DFT results

formula, space group, system, theory, remark, result, experiment
Al₂Sc₅N₇, No. 119, -, PBEsol, -, lattice parameter a 3.329 Å; c-axis lattice parameter 33.12 Å, -
YScF₆, No. 225, "point defect Ti_Y, 1 in 4", r2SCAN, -, lattice parameter a 8.109 Å; ⟨d⟩ from the doped site to its 6 NNs 1.996 Å; change in cell volume per atom -9.764 %, -
AuCu3-type YIn₃, -, -, r2SCAN, -, lattice parameter a 4.618 Å; mass density 7.305 g/cm3; average distance from each atom to its closest neighbor 3.266 Å; shortest nearest-neighbor distance 3.266 Å, a = 4.593 Å
hexagonal lanthana, No. 164, "point defect F_O (4-fold site), 1 in 18", PBEsol, -, lattice parameter a 3.911 Å; c-axis lattice parameter 6.050 Å; ⟨d⟩ from the doped site to its 4 NNs 2.474 Å; change in cell volume per atom 0.433 %, -
SnSi3Ge4, Amm2, -, PBE, -, lattice parameter a 4.065 Å; unit-cell edge length b 8.148 Å; c-axis lattice parameter 11.54 Å; mass density 4.289 g/cm3; average distance from each atom to its closest neighbor 2.457 Å; average distance from Ge to its 4 nearest neighbors 2.496 Å, -
ZrTi₃N₄, No. 166, -, PBE, -, lattice parameter a 3.068 Å; c-axis lattice parameter 30.08 Å; mass density 5.909 g/cm3; average distance from each atom to its closest neighbor 2.154 Å; shortest nearest-neighbor distance 2.136 Å, -
Mg₃ZnO₄, No. 25, "point defect Cl_O (site 4 of 4), 1 in 16", PBEsol, -, lattice parameter a 3.544 Å; unit-cell edge length b 4.336 Å; c-axis lattice parameter 6.113 Å; ⟨d⟩ from the doped site to its 5 NNs 2.387 Å; change in cell volume per atom 5.574 %, -
Mg2SnSiO6, R3, "B substituting for Si, 1 in 4", r2SCAN, -, lattice parameter a 5.000 Å; c-axis lattice parameter 13.96 Å; ⟨d⟩ from the doped site to its 6 NNs 2.184 Å; change in cell volume per atom 1.297 %, -
Ge3Si3N8, Cc, "O substituting for N (site 1 of 8), 1 in 16", PBE, -, lattice parameter a 8.122 Å; unit-cell edge length b 14.03 Å; c-axis lattice parameter 5.845 Å; ⟨d⟩ from the doped site to its 3 NNs 1.917 Å; change in cell volume per atom 1.597 %, -
In₂AlP₂As, No. 156, -, PBE, -, lattice parameter a 4.154 Å; c-axis lattice parameter 10.20 Å, -
NiIr, No. 123, -, PBE, -, lattice parameter a 2.671 Å; c-axis lattice parameter 3.576 Å; mass density 16.33 g/cm3; average distance from each atom to its closest neighbor 2.601 Å; shortest nearest-neighbor distance 2.601 Å, -
sodium carbonate, No. 2, -, PBE, -, lattice parameter a 5.215 Å; unit-cell edge length b 5.215 Å; c-axis lattice parameter 6.144 Å, -
Pb₄SnS₂Te₃, No. 166, -, r2SCAN, -, lattice parameter a 4.441 Å; c-axis lattice parameter 54.26 Å; mass density 7.495 g/cm3; average distance from each atom to its closest neighbor 3.116 Å; shortest nearest-neighbor distance 2.984 Å, -
Ti₃Co₃Ge₂Si, No. 143, "point defect Sb_Ge (next to 3 Co and 6 Ti), 1 in 6", PBEsol, -, lattice parameter a 6.082 Å; c-axis lattice parameter 3.738 Å; ⟨d⟩ from the doped site to its 9 NNs 2.645 Å; change in cell volume per atom 2.023 %, -
Mg4AsBr3Cl2, P31m, "Se substituting for Br, 1 in 9", r2SCAN, -, lattice parameter a 7.478 Å; c-axis lattice parameter 5.522 Å; ⟨d⟩ from the doped site to its 3 NNs 2.523 Å; change in cell volume per atom 1.047 %, -
indium antimonide, No. 119, "point defect Pb_In, under +1.5% of biaxial strain in the (001) plane, 12.5% Pb", PBEsol, -, lattice parameter a 4.662 Å; c-axis lattice parameter 6.559 Å; ⟨d⟩ from the doped site to its 4 NNs 2.950 Å; change in cell volume per atom 1.837 %, -
RbLaTiO₄, No. 107, -, PBEsol, -, lattice parameter a 3.682 Å; c-axis lattice parameter 16.74 Å, -
Pd₂AuSn₂, No. 156, "point defect In_Sn (6-fold site), 1 in 12", PBEsol, -, lattice parameter a 4.453 Å; c-axis lattice parameter 5.563 Å; ⟨d⟩ from the doped site to its 6 NNs 2.715 Å; change in cell volume per atom -0.259 %, -
Cu₃HgC, No. 166, "point defect In_Hg, 1 in 7", PBE, -, lattice parameter a 5.672 Å; c-axis lattice parameter 6.963 Å; ⟨d⟩ from the doped site to its 12 NNs 2.847 Å; change in cell volume per atom 0.390 %, -
GaAlAs₂, No. 8, "point defect Bi_As (site 4 of 4), under -0.8% of biaxial strain in the (100) plane ({0001} on the underlying hexagonal axes), 1 in 16", PBEsol, -, lattice parameter a 15.04 Å; unit-cell edge length b 3.983 Å; c-axis lattice parameter 6.884 Å; ⟨d⟩ from the doped site to its 4 NNs 2.619 Å; change in cell volume per atom 0.996 %, -
AuGa, No. 62, "point defect Si_Ga, 25% Si", PBE, "doubtful: the k-mesh, or the interpolation on it, may be too coarse", lattice parameter a 6.475 Å; unit-cell edge length b 3.556 Å; c-axis lattice parameter 6.376 Å, -
SnGe₂SeTe₂, No. 156, -, PBE, -, lattice parameter a 4.232 Å; c-axis lattice parameter 10.91 Å, -
InGa2PAs2, Cm, -, r2SCAN, -, lattice parameter a 7.043 Å; unit-cell edge length b 12.15 Å; c-axis lattice parameter 4.058 Å, -
PdIn, Pm-3m, "Ag substituting for In, 1 in 16", PBEsol, -, lattice parameter a 3.240 Å; ⟨d⟩ from the doped site to its 8 NNs 2.870 Å; change in cell volume per atom -0.705 %, -